Relaxed structures from a DFT study of interstitial W in Ge (Fd-3m)

They can include metastable forms and reference structures, such as a clean host or a free molecule. Learned potentials proposed many of the starting structures, and made any amorphous part.

A periodic cell (Ge54W, charge -2), relaxed in DD-RSH-CAM with forces of up to 0.15 eV/Å left:
55
Lattice="8.5147 -8.5147 0 8.5147 0 8.5147 0 -8.5147 8.5147" pbc="T T T"
Ge 7.831 -6.35 2.131
Ge 4.933 -3.57 2.135
Ge 2.032 -0.809 2.153
Ge 9.059 -10.692 3.599
Ge 6.42 -7.739 3.613
Ge 3.487 -4.978 3.562
Ge 7.806 -3.545 4.947
Ge 4.938 -0.73 4.941
Ge 4.926 -6.381 4.988
Ge 2.046 -3.563 4.957
Ge 7.916 -9.07 5.074
Ge 9.595 -7.383 6.002
Ge 6.46 -10.625 6.328
Ge 11.967 -10.609 6.338
Ge 6.399 -4.979 6.355
Ge 9.274 -13.504 6.51
Ge 3.563 -7.809 6.481
Ge 10.596 -9.015 7.612
Ge 7.914 -6.449 7.608
Ge 4.885 -3.578 7.659
Ge 7.816 -12.035 7.823
Ge 4.979 -9.323 7.795
Ge 13.447 -6.344 7.769
Ge 10.496 -3.627 7.895
Ge 2.106 -6.466 7.959
Ge 7.525 -1.018 8.108
Ge 6.575 -7.923 9.037
Ge 9.333 -10.53 9.065
Ge 9.095 -16.449 9.242
Ge 6.374 -13.475 9.223
Ge 12.162 -13.545 9.219
Ge 3.487 -10.7 9.227
Ge 11.923 -7.622 9.187
Ge 8.974 -4.976 9.288
Ge 14.279 -10.887 9.601
Ge 5.201 -6.686 10.539
Ge 10.678 -11.808 10.599
Ge 7.885 -9.279 10.611
Ge 13.357 -8.893 10.652
Ge 10.475 -6.325 10.676
Ge 7.56 -3.683 10.815
W 13.266 -12.629 11.276
Ge 9.262 -13.318 11.945
Ge 12.071 -16.383 11.969
Ge 6.382 -10.648 12.046
Ge 12.086 -10.408 12.073
Ge 15.162 -14.017 12.168
Ge 9.258 -7.912 12.154
Ge 11.495 -14.081 12.575
Ge 13.448 -12.112 13.653
Ge 10.631 -9.298 13.661
Ge 7.912 -6.654 13.806
Ge 11.876 -13.548 14.954
Ge 9.096 -10.67 15.045
Ge 14.817 -16.511 15.096

A periodic cell (Ge54W, charge -4), relaxed in DD-RSH-CAM with forces of up to 0.10 eV/Å left:
55
Lattice="8.5147 -8.5147 0 8.5147 0 8.5147 0 -8.5147 8.5147" pbc="T T T"
Ge 7.717 -6.343 2.028
Ge 4.995 -3.43 2.155
Ge 2.187 -0.324 2.369
Ge 9.282 -10.545 3.528
Ge 6.382 -7.806 3.534
Ge 3.553 -4.921 3.539
Ge 10.924 -6.981 4.448
Ge 7.881 -3.671 4.913
Ge 7.769 -9.248 4.992
Ge 4.942 -6.395 4.96
Ge 2.147 -3.488 4.974
Ge 5.571 -0.596 5.712
Ge 9.176 -13.449 6.341
Ge 9.324 -7.783 6.29
Ge 6.298 -10.655 6.417
Ge 12.145 -10.599 6.404
Ge 3.495 -7.805 6.401
Ge 6.388 -4.979 6.398
Ge 7.672 -0.664 7.536
Ge 12.968 -6.242 7.588
Ge 7.856 -6.416 7.744
Ge 7.695 -12.111 7.816
Ge 10.566 -9.304 7.796
Ge 1.999 -6.425 7.806
Ge 4.935 -3.587 7.842
Ge 4.907 -9.204 7.864
Ge 10.667 -3.416 7.874
Ge 6.128 -13.549 9.114
Ge 9.101 -16.409 9.24
Ge 11.965 -13.503 9.216
Ge 9.117 -10.692 9.249
Ge 14.925 -10.596 9.16
Ge 11.997 -7.834 9.187
Ge 6.394 -7.743 9.235
Ge 9.232 -4.954 9.212
Ge 3.451 -10.491 9.424
Ge 10.545 -12.117 10.65
Ge 13.464 -9.232 10.608
Ge 10.645 -6.391 10.643
Ge 7.857 -3.45 10.606
Ge 7.7 -9.273 10.668
Ge 4.918 -6.304 10.664
Ge 4.63 -8.503 11.825
Ge 14.897 -13.384 12.007
Ge 12.06 -10.713 12.031
Ge 9.246 -7.901 11.998
Ge 9.306 -13.703 12.112
Ge 6.332 -10.596 12.28
Ge 7.85 -6.36 13.244
Ge 10.648 -9.292 13.469
W 13.504 -15.145 13.555
Ge 13.376 -12.15 13.558
Ge 11.432 -13.458 14.628
Ge 9.181 -10.702 14.884
Ge 15.399 -15.382 15.489

A periodic cell (Ge54W, charge -3, net moment 1 μB), relaxed in DD-RSH-CAM with forces of up to 0.11 eV/Å left:
55
Lattice="8.5147 -8.5147 0 8.5147 0 8.5147 0 -8.5147 8.5147" pbc="T T T"
Ge 7.704 -6.362 2.022
Ge 4.982 -3.43 2.172
Ge 2.192 -0.392 2.292
Ge 9.295 -10.555 3.536
Ge 6.383 -7.815 3.542
Ge 3.558 -4.929 3.55
Ge 10.884 -6.84 4.518
Ge 7.844 -3.661 4.904
Ge 7.79 -9.24 4.986
Ge 4.945 -6.401 4.961
Ge 2.187 -3.466 4.982
Ge 5.54 -0.562 5.65
Ge 9.188 -13.447 6.314
Ge 9.322 -7.766 6.307
Ge 6.313 -10.661 6.393
Ge 12.17 -10.575 6.44
Ge 3.499 -7.817 6.386
Ge 6.38 -4.982 6.397
Ge 13.006 -6.18 7.642
Ge 7.702 -0.739 7.62
Ge 7.85 -6.403 7.747
Ge 7.712 -12.112 7.787
Ge 10.593 -9.26 7.81
Ge 4.925 -9.213 7.833
Ge 2.011 -6.418 7.767
Ge 4.941 -3.601 7.85
Ge 10.622 -3.442 7.884
Ge 6.159 -13.501 9.143
Ge 9.112 -16.381 9.205
Ge 11.949 -13.511 9.21
Ge 9.132 -10.678 9.218
Ge 14.908 -10.642 9.207
Ge 6.396 -7.758 9.212
Ge 12.027 -7.811 9.204
Ge 9.212 -4.968 9.238
Ge 3.477 -10.515 9.371
Ge 10.547 -12.099 10.627
Ge 7.728 -9.254 10.642
Ge 13.468 -9.234 10.618
Ge 4.907 -6.341 10.625
Ge 10.648 -6.385 10.652
Ge 7.849 -3.481 10.651
Ge 4.504 -8.48 11.827
Ge 14.881 -13.443 12.015
Ge 12.053 -10.715 12.021
Ge 9.256 -7.894 12.009
Ge 9.272 -13.655 12.071
Ge 6.349 -10.558 12.242
Ge 7.836 -6.411 13.299
Ge 13.376 -12.146 13.537
Ge 10.645 -9.303 13.468
W 13.497 -15.131 13.559
Ge 11.479 -13.428 14.665
Ge 9.181 -10.721 14.871
Ge 15.354 -15.501 15.525

A periodic cell (Ge54W, charge +3, net moment 1 μB), relaxed in DD-RSH-CAM:
55
Lattice="8.5147 -8.5147 0 8.5147 0 8.5147 0 -8.5147 8.5147" pbc="T T T"
Ge 7.781 -6.384 2.132
Ge 4.967 -3.569 2.132
Ge 2.075 -0.757 2.129
Ge 9.217 -10.651 3.61
Ge 6.383 -7.802 3.551
Ge 3.551 -4.97 3.551
Ge 4.967 -6.387 4.946
Ge 7.791 -9.21 4.968
Ge 10.589 -6.351 4.997
Ge 2.145 -3.562 4.968
Ge 7.797 -3.556 4.964
Ge 4.997 -0.764 4.989
Ge 9.229 -13.457 6.411
Ge 6.411 -10.642 6.411
Ge 12.039 -10.641 6.408
Ge 3.558 -7.796 6.368
Ge 9.225 -7.828 6.408
Ge 6.377 -4.976 6.366
Ge 7.815 -12.055 7.811
Ge 4.961 -9.215 7.773
Ge 10.633 -9.234 7.811
Ge 2.141 -6.392 7.774
Ge 7.793 -6.383 7.771
Ge 13.479 -6.388 7.784
Ge 4.97 -3.558 7.77
Ge 10.552 -3.467 7.96
Ge 7.885 -0.802 7.96
Ge 6.392 -13.474 9.198
Ge 12.031 -13.449 9.191
Ge 9.224 -10.644 9.232
Ge 6.418 -7.839 9.191
Ge 12.054 -7.815 9.199
Ge 9.255 -16.26 9.251
Ge 14.838 -10.683 9.257
Ge 3.606 -10.61 9.253
Ge 9.188 -5.032 9.255
Ge 4.965 -6.388 10.504
Ge 10.639 -12.058 10.625
Ge 7.811 -9.23 10.625
Ge 13.48 -9.202 10.645
Ge 10.668 -6.39 10.646
Ge 7.841 -3.518 10.644
Ge 12.075 -16.31 11.971
Ge 9.222 -13.46 12.032
Ge 14.881 -13.499 11.999
Ge 6.409 -10.647 12.031
Ge 12.037 -10.635 12.029
Ge 9.231 -7.83 12.031
W 13.479 -14.903 13.521
Ge 13.45 -11.99 13.503
Ge 10.652 -9.217 13.481
Ge 7.878 -6.423 13.51
Ge 15.037 -16.441 14.907
Ge 11.95 -13.336 14.907
Ge 9.224 -10.644 14.865

A periodic cell (Ge54W, charge +2, net moment 2 μB), relaxed in DD-RSH-CAM:
55
Lattice="8.5147 -8.5147 0 8.5147 0 8.5147 0 -8.5147 8.5147" pbc="T T T"
Ge 7.793 -6.38 2.141
Ge 4.97 -3.56 2.136
Ge 2.065 -0.769 2.098
Ge 9.216 -10.652 3.605
Ge 6.384 -7.802 3.557
Ge 3.551 -4.97 3.556
Ge 7.795 -9.212 4.971
Ge 4.966 -6.386 4.955
Ge 10.624 -6.359 4.982
Ge 2.143 -3.558 4.971
Ge 7.798 -3.555 4.959
Ge 4.991 -0.734 4.969
Ge 9.222 -13.467 6.404
Ge 6.404 -10.648 6.406
Ge 12.052 -10.629 6.398
Ge 3.553 -7.802 6.374
Ge 9.235 -7.817 6.399
Ge 6.38 -4.971 6.374
Ge 7.815 -12.057 7.808
Ge 4.961 -9.223 7.778
Ge 10.638 -9.229 7.806
Ge 2.134 -6.393 7.779
Ge 7.8 -6.384 7.774
Ge 13.475 -6.376 7.829
Ge 4.967 -3.551 7.774
Ge 10.558 -3.481 7.901
Ge 7.863 -0.786 7.905
Ge 9.233 -16.273 9.241
Ge 6.404 -13.465 9.224
Ge 12.038 -13.459 9.197
Ge 14.846 -10.665 9.25
Ge 3.59 -10.633 9.24
Ge 9.228 -10.643 9.23
Ge 6.412 -7.834 9.194
Ge 12.05 -7.822 9.223
Ge 9.204 -5.019 9.248
Ge 4.966 -6.393 10.527
Ge 10.641 -12.06 10.624
Ge 7.811 -9.229 10.623
Ge 7.842 -3.513 10.623
Ge 13.476 -9.211 10.655
Ge 10.659 -6.393 10.651
Ge 12.043 -16.341 11.954
Ge 9.234 -13.462 12.049
Ge 14.908 -13.475 11.995
Ge 6.407 -10.639 12.043
Ge 12.039 -10.646 12.046
Ge 9.225 -7.83 12.043
W 13.483 -14.908 13.473
Ge 13.458 -12.016 13.495
Ge 10.648 -9.22 13.477
Ge 7.855 -6.418 13.496
Ge 9.216 -10.641 14.87
Ge 14.995 -16.395 14.962
Ge 11.993 -13.374 14.967

A periodic cell (Ge54W, charge +1, net moment 3 μB), relaxed in DD-RSH-CAM:
55
Lattice="8.5147 -8.5147 0 8.5147 0 8.5147 0 -8.5147 8.5147" pbc="T T T"
Ge 7.795 -6.374 2.134
Ge 4.973 -3.55 2.135
Ge 2.096 -0.733 2.137
Ge 9.215 -10.652 3.59
Ge 6.389 -7.807 3.552
Ge 3.546 -4.964 3.551
Ge 4.965 -6.388 4.946
Ge 7.803 -3.548 4.947
Ge 7.799 -9.216 4.974
Ge 10.651 -6.348 4.987
Ge 2.138 -3.552 4.972
Ge 4.995 -0.701 4.976
Ge 9.208 -13.474 6.39
Ge 6.396 -10.664 6.392
Ge 12.06 -10.616 6.385
Ge 3.546 -7.809 6.364
Ge 9.25 -7.809 6.386
Ge 6.385 -4.968 6.363
Ge 7.8 -12.072 7.808
Ge 4.959 -9.237 7.762
Ge 10.65 -9.218 7.807
Ge 2.119 -6.395 7.762
Ge 7.815 -6.382 7.759
Ge 13.481 -6.385 7.797
Ge 4.969 -3.539 7.758
Ge 10.547 -3.471 7.925
Ge 7.876 -0.801 7.921
Ge 6.377 -13.484 9.22
Ge 12.033 -13.456 9.155
Ge 9.226 -10.646 9.21
Ge 6.416 -7.839 9.153
Ge 12.07 -7.803 9.218
Ge 9.242 -16.279 9.253
Ge 14.853 -10.68 9.265
Ge 3.584 -10.617 9.257
Ge 9.19 -5.014 9.266
Ge 4.974 -6.385 10.471
Ge 10.642 -12.065 10.605
Ge 7.808 -9.228 10.603
Ge 13.472 -9.216 10.649
Ge 10.657 -6.399 10.647
Ge 7.805 -3.549 10.666
Ge 12.094 -16.285 11.958
Ge 9.241 -13.468 12.048
Ge 14.854 -13.535 12.01
Ge 12.041 -10.655 12.04
Ge 6.401 -10.623 12.046
Ge 9.221 -7.831 12.036
Ge 13.444 -12.033 13.493
Ge 10.641 -9.231 13.465
Ge 7.842 -6.426 13.486
W 13.475 -14.906 13.637
Ge 9.219 -10.646 14.88
Ge 15.05 -16.427 14.997
Ge 11.959 -13.326 15.009

A periodic cell (Ge54W, charge +1, net moment 1 μB), relaxed in DD-RSH-CAM:
55
Lattice="8.5147 -8.5147 0 8.5147 0 8.5147 0 -8.5147 8.5147" pbc="T T T"
Ge 7.788 -6.372 2.134
Ge 4.979 -3.566 2.132
Ge 2.098 -0.733 2.123
Ge 9.22 -10.648 3.589
Ge 6.383 -7.804 3.555
Ge 3.549 -4.97 3.555
Ge 7.796 -9.217 4.975
Ge 4.966 -6.387 4.961
Ge 10.607 -6.333 4.966
Ge 2.136 -3.556 4.974
Ge 7.809 -3.545 4.968
Ge 5.01 -0.756 4.954
Ge 9.215 -13.478 6.397
Ge 6.39 -10.656 6.397
Ge 12.061 -10.634 6.393
Ge 3.548 -7.806 6.382
Ge 9.236 -7.806 6.391
Ge 6.385 -4.969 6.381
Ge 7.809 -12.06 7.804
Ge 4.964 -9.226 7.785
Ge 10.648 -9.22 7.798
Ge 2.129 -6.388 7.785
Ge 7.801 -6.389 7.784
Ge 13.478 -6.374 7.768
Ge 4.964 -3.553 7.784
Ge 10.581 -3.49 7.92
Ge 7.847 -0.761 7.918
Ge 6.388 -13.48 9.203
Ge 12.047 -13.47 9.207
Ge 9.23 -10.638 9.216
Ge 6.399 -7.823 9.206
Ge 12.068 -7.802 9.204
Ge 9.239 -16.276 9.256
Ge 14.851 -10.666 9.257
Ge 3.59 -10.624 9.259
Ge 9.203 -5.014 9.255
Ge 10.64 -12.058 10.613
Ge 7.81 -9.229 10.612
Ge 13.467 -9.21 10.649
Ge 4.966 -6.389 10.562
Ge 10.659 -6.401 10.646
Ge 7.824 -3.53 10.633
Ge 12.051 -16.336 12.014
Ge 14.917 -13.479 12.021
Ge 9.225 -13.448 12.044
Ge 6.421 -10.647 12.041
Ge 12.031 -10.646 12.047
Ge 9.23 -7.843 12.043
W 13.483 -14.904 13.471
Ge 13.447 -12.025 13.476
Ge 10.64 -9.233 13.485
Ge 7.856 -6.431 13.477
Ge 15.007 -16.429 14.917
Ge 11.956 -13.361 14.93
Ge 9.217 -10.639 14.909

A periodic cell (Ge54W, charge +1, net moment 1 μB), relaxed in HSE06:
55
Lattice="8.5147 -8.5147 0 8.5147 0 8.5147 0 -8.5147 8.5147" pbc="T T T"
Ge 7.806 -6.387 2.125
Ge 4.965 -3.545 2.138
Ge 2.143 -0.67 2.144
Ge 9.232 -10.652 3.531
Ge 6.378 -7.795 3.549
Ge 3.546 -4.965 3.559
Ge 7.816 -9.222 4.919
Ge 4.963 -6.383 4.965
Ge 10.594 -6.315 5.027
Ge 2.127 -3.545 4.957
Ge 7.774 -3.493 5.012
Ge 4.986 -0.674 4.957
Ge 9.233 -13.508 6.361
Ge 6.439 -10.644 6.375
Ge 12.087 -10.65 6.363
Ge 3.543 -7.789 6.399
Ge 9.231 -7.834 6.376
Ge 6.368 -4.961 6.397
Ge 7.799 -12.126 7.772
Ge 4.941 -9.277 7.752
Ge 10.708 -9.207 7.769
Ge 2.119 -6.388 7.826
Ge 7.852 -6.355 7.76
Ge 13.495 -6.395 7.826
Ge 4.967 -3.537 7.824
Ge 7.787 -0.698 7.836
Ge 10.606 -3.512 7.86
Ge 9.237 -10.646 9.104
Ge 6.542 -7.964 9.066
Ge 9.225 -16.316 9.245
Ge 12.149 -13.568 9.244
Ge 6.38 -13.481 9.248
Ge 14.895 -10.648 9.25
Ge 12.067 -7.797 9.248
Ge 3.551 -10.628 9.26
Ge 9.21 -4.967 9.265
Ge 5.124 -6.563 10.472
Ge 7.875 -9.294 10.635
Ge 13.483 -9.225 10.643
Ge 10.568 -11.983 10.65
Ge 10.642 -6.385 10.653
Ge 7.763 -3.566 10.666
Ge 12.154 -16.274 12.016
Ge 14.843 -13.591 12.005
W 12.056 -13.456 12.098
Ge 9.128 -13.408 12.077
Ge 6.381 -10.627 12.063
Ge 11.989 -10.543 12.088
Ge 9.205 -7.798 12.063
Ge 10.583 -9.19 13.53
Ge 7.765 -6.404 13.472
Ge 13.41 -11.991 13.56
Ge 14.899 -16.32 14.927
Ge 12.044 -13.458 15.031
Ge 9.203 -10.625 14.952

A periodic cell (Ge54W, charge +1, net moment 1 μB), relaxed in DD-RSH-CAM:
55
Lattice="8.5147 -8.5147 0 8.5147 0 8.5147 0 -8.5147 8.5147" pbc="T T T"
Ge 7.807 -6.388 2.126
Ge 4.965 -3.545 2.139
Ge 2.143 -0.668 2.146
Ge 9.233 -10.652 3.53
Ge 6.377 -7.795 3.548
Ge 3.546 -4.965 3.559
Ge 7.817 -9.222 4.917
Ge 4.963 -6.383 4.965
Ge 10.592 -6.319 5.028
Ge 2.127 -3.545 4.957
Ge 7.775 -3.495 5.012
Ge 4.984 -0.671 4.958
Ge 9.233 -13.508 6.359
Ge 6.441 -10.643 6.374
Ge 12.088 -10.65 6.361
Ge 3.542 -7.786 6.4
Ge 9.229 -7.835 6.377
Ge 6.366 -4.959 6.398
Ge 7.797 -12.13 7.772
Ge 4.938 -9.278 7.752
Ge 10.712 -9.204 7.767
Ge 2.117 -6.385 7.827
Ge 7.852 -6.351 7.761
Ge 13.495 -6.396 7.825
Ge 4.964 -3.535 7.825
Ge 7.788 -0.699 7.837
Ge 10.609 -3.514 7.859
Ge 9.238 -10.646 9.095
Ge 6.545 -7.967 9.065
Ge 9.225 -16.317 9.245
Ge 12.146 -13.565 9.244
Ge 6.379 -13.483 9.25
Ge 14.896 -10.648 9.25
Ge 3.55 -10.628 9.262
Ge 12.068 -7.797 9.25
Ge 9.21 -4.966 9.267
Ge 5.123 -6.563 10.473
Ge 10.568 -11.983 10.64
Ge 7.878 -9.297 10.637
Ge 13.483 -9.228 10.644
Ge 10.642 -6.385 10.654
Ge 7.761 -3.566 10.669
Ge 12.149 -16.271 12.021
Ge 14.84 -13.586 12.01
W 12.056 -13.457 12.093
Ge 9.133 -13.408 12.074
Ge 6.38 -10.626 12.064
Ge 11.989 -10.549 12.086
Ge 9.204 -7.797 12.064
Ge 10.584 -9.191 13.53
Ge 7.762 -6.402 13.473
Ge 13.415 -11.99 13.56
Ge 14.9 -16.321 14.929
Ge 12.046 -13.46 15.026
Ge 9.204 -10.626 14.953
